Computed values

Calculations on IrSi3As3 (space group R3c) with HSE06 yield a calculated Eg of 0.84 eV. When IrSi3As3 (Cm) is measured, the band gap is 1.2 eV (powder, diffuse reflectance).
With r2SCAN+rVV10, we obtain for Tl2Mn2CrS4 (space group Ibam) a calculated Eg of 0.47 eV.